First-principles data

According to PBEsol, Na2HgSiS2Se2 (C2, monoclinic) has a hole effective mass mh* harmonically averaged over directions of 1.127 m_e.
At the r2SCAN level, Hg3ZnS2Te2 (Pmm2, orthorhombic) (+1.2% biaxial strain in the (001) plane) shows a strain-induced change in total energy of 1.179 meV atom⁻¹ and an average of the two in-plane principal stresses (tension taken as positive) of 0.544 GPa.
At the rSCAN level, silicon monotelluride (F-43m, cubic) shows a calculated band-gap energy of 0.00 eV. In the lab, SiTe (amorphous) shows an optical gap of 1.24 eV (mobility edge to mobility edge transition, pump-probe reflectivity).
At the rVV10 level, h-boron nitride (P6_3/mmc, hexagonal) (+4.5% shear strain between [0001] and [1-100]) shows a minimum optical phonon frequency ω_min at the Γ point (imaginary modes negative) of 44.62 cm⁻¹.
At the PET-OMat-S (machine-learned potential) level, SrPbV2O8 (P-3, trigonal) shows a minimum optical phonon frequency ω_min at the Γ point (imaginary modes negative) of -55.40 cm⁻¹.
At the PET-OMat-S (machine-learned potential) level, scandium aluminate (R-3, rhombohedral) shows an atomic volume of 10.3 Å3/atom. Experiment gives ScAlO3 (Pnma) a volume of 9.30 Å³/atom (283 K, diffraction).
At the r2SCAN level, Be4Te3Se (Amm2, orthorhombic) (+1% biaxial strain in the (010) plane) shows an atomic volume of 22.5 Å3/atom.
According to optB88-vdW, Y6Al2O (Fm-3m, cubic) has a ΔEf of -0.91 eV/atom.
According to PBEsol, arsenic dioxide (C2/c, monoclinic) has an atomic volume of 10.5 Å3/atom. In the lab, AsO2 (Pnma) shows a volume of 13.63 Å³/atom (diffraction).
According to optB88-vdW, Ba2Bi2O2Te3 (C2/m, monoclinic) (remark: doubtful) has a conduction-band effective mass of 0.26 m_e.
According to PBEsol, HfZr2Ru3 (P4/mmm, tetragonal) has a ΔEf of -0.68 eV/atom.
At the SevenNet-l3i5 (machine-learned potential) level, Pd6CuNiZn4 (I4/mmm, tetragonal) shows a highest Gamma-point phonon wavenumber of the calculated cell of 202.1 cm⁻¹.
According to PBEsol, RbKS6 (C2/m, monoclinic) (remark: without LO-TO splitting) has a highest optical phonon frequency at Γ of 662 cm⁻¹.
At the r2SCAN level, delafossite PdCoO2 (+0.5% uniaxial strain along [0001]) (remark: without LO-TO splitting) shows a highest optical phonon frequency at Γ of 706 cm⁻¹. As measured, unstrained PdCoO2 (delafossite, R-3m) has a highest zone-centre phonon of 730 cm⁻¹ (single crystal).
According to PET-OMAD-S+D3(BJ) (machine-learned potential), HfPt2S2Se4 (Cm, monoclinic) (remark: doubtful: it relaxed to a cell whose proportions differ from the given one's by over 8%) has an atomic volume of 19.3 Å3/atom.
At the r2SCAN+D3(BJ)-ATM level, AuAgCu (Imm2, orthorhombic) shows a near-Fermi-level density of states (DOS, window half-width ≈ 0.2 eV) of 0.255 states/eV per atom, a mean magnitude of the group velocity on the Fermi surface of 11.62 10⁵ m/s, a polarization-averaged intraband plasma energy of 8.329 eV and a directionally averaged resistivity–mean free path product of 8.795 10⁻¹⁶ Ω m².
According to SevenNet-l3i5 (machine-learned potential), MoRu3Al2 (P4/mmm) has a shear modulus (VRH average) of 61.19 GPa, a Hill-averaged Young's modulus of 164.7 GPa, an elastic modulus C11 of 238.7 GPa, an elastic modulus C12 of 146.8 GPa, an elastic modulus C13 of 146.9 GPa and an elastic modulus C33 of 245.3 GPa.
According to MACE-MPA-0 (machine-learned potential), Al2NP (P3m1, trigonal) (remark: without LO-TO splitting) has a highest optical phonon frequency at Γ of 717 cm⁻¹.
At the r2SCAN level, KLiZnTe2 (P3m1, trigonal) (remark: doubtful) shows an ε(0) of 9.6.
According to LDA, Ti4NbCo (P4/mmm, tetragonal) has a magnetization M of 0.00 μ_B/atom.
According to r2SCAN, CsLi5Bi2 (P3m1, trigonal) has a minimum optical phonon frequency ω_min at the Γ point (imaginary modes negative) of 22.96 cm⁻¹.
According to MACE-MPA-0 (machine-learned potential), PdAg (P-6m2, hexagonal) has an atomic volume of 16.5 Å3/atom.
According to PET-OMat-S (machine-learned potential), Pt2CoIn (P4/mmm) has an elastic modulus C44 of 68.85 GPa, a Hill-averaged Poisson ratio of 0.346, a polycrystalline longitudinal sound velocity of 3.974 km/s, an aggregate shear-wave velocity VS of 1.929 km/s and a Debye characteristic temperature from elastic data of 257.9 K.
At the AM05 level, BaAlAu2Ga (I-4m2, tetragonal) (on the lattice of BaMgAu2Ga) shows a near-Fermi-level density of states (DOS, window half-width ≈ 0.2 eV) of 0.582 states/eV per atom.
At the HSE06 level, W5Cu (Cmmm, orthorhombic) shows a near-Fermi-level density of states (DOS, window half-width ≈ 0.4 eV) of 0.555 states/eV per atom.
At the MACE-MPA-0 (machine-learned potential) level, Ta4CuAg3Al4 (P2/m) shows an aggregate shear-wave velocity VS of 2.753 km/s and a Debye characteristic temperature from elastic data of 363.4 K.
At the r2SCAN+D3(BJ)-ATM level, CaZnMg2O4 (Pmm2, orthorhombic) shows an atomic volume of 10.5 Å3/atom.
According to rev-vdW-DF2, Ni2Fe3 (Immm, orthorhombic) has a near-Fermi-level density of states (DOS, window half-width ≈ 0.2 eV) of 0.925 states/eV per atom, a spin polarization near EF of -29.10 % and a largest atomic spin magnetic moment of 2.464 μ_B. In experiments on Fe0.6Ni0.4 (alloy, Fm-3m), the ordered moment is 2.44 μB (polycrystal, for Fe, 298 K, disordered, neutron scattering).
According to PET-OMat-S (machine-learned potential), YCo2P2 (I4/mmm, tetragonal) has an elastic modulus C44 of 108.3 GPa, a Hill-averaged Poisson ratio of 0.238, a polycrystalline longitudinal sound velocity of 6.582 km/s, an aggregate shear-wave velocity VS of 3.860 km/s and a Debye characteristic temperature from elastic data of 530.8 K.
According to PBEsol, Ag2BiAsO6 (C2) (+2.4% uniaxial strain along [100]) (remark: without LO-TO splitting) has a highest optical phonon frequency at Γ of 606 cm⁻¹.
According to HSE06, AgIn5 (P4/mmm, tetragonal) has an atomic volume of 24.8 Å3/atom.
At the HSE06+D3(BJ) level, HfSnPt2Se8 (P2/m, monoclinic) shows an atomic volume of 22.1 Å3/atom.